DFT results

ordered In0.75Al0.25P (space group P3m1) was studied in GGA-PBEsol, where its shear modulus (Hill average) equals 34.07 GPa, its Young's modulus (Hill average) equals 88.08 GPa, its elastic constant C11 equals 119.3 GPa, its elastic constant C12 equals 50.97 GPa and its elastic constant C13 equals 38.79 GPa.

Within GGA-PBEsol, LaO2Rb (space group R-3m) is found to have a calculated smallest direct gap of 3.350 eV.

In experiments on Li (P63/mmc), the volume is 21.34 Å³/atom (78 K, diffraction). hcp lithium (space group P6_3/mmc) was studied in vdW-DF2, where its volume equals 19.6 Å³ per atom.

Within GGA-PBEsol, MoNTi (space group P3m1) is found to have a density of states within about 0.2 eV of the Fermi level of 0.399 states/eV per atom, a mean Fermi velocity of 4.959 10⁵ m/s, a shear modulus (Hill average) of 134.2 GPa, a Young's modulus (Hill average) of 340.7 GPa, an elastic constant C11 of 463.2 GPa and an elastic constant C12 of 108.3 GPa.

Within DFT-LDA, O1-lithium titanium disulfide ((11-20) plane strained biaxially by -0.8%) is found to have a calculated band gap of 0.00 eV.

Within GGA-PBEsol, Nb4Al2CN (space group P-3m1) is found to have a density of states within about 0.2 eV of the Fermi level of 0.404 states/eV per atom, a shear modulus (Hill average) of 99.19 GPa, a Young's modulus (Hill average) of 251.3 GPa, an elastic constant C11 of 279.0 GPa, an elastic constant C12 of 71.35 GPa and an elastic constant C13 of 166.0 GPa.

When unstrained GaP (F-43m) is measured, the volume is 20.24 Å³/atom (diffraction). GaP (gallium phosphide) ((001) plane strained biaxially by -1.5%) was studied in GGA-PBEsol, where its volume equals 19.8 Å³ per atom.

Within GGA-PBEsol, YInN2 (space group P-4m2) is found to have a formation energy of -0.77 eV per atom.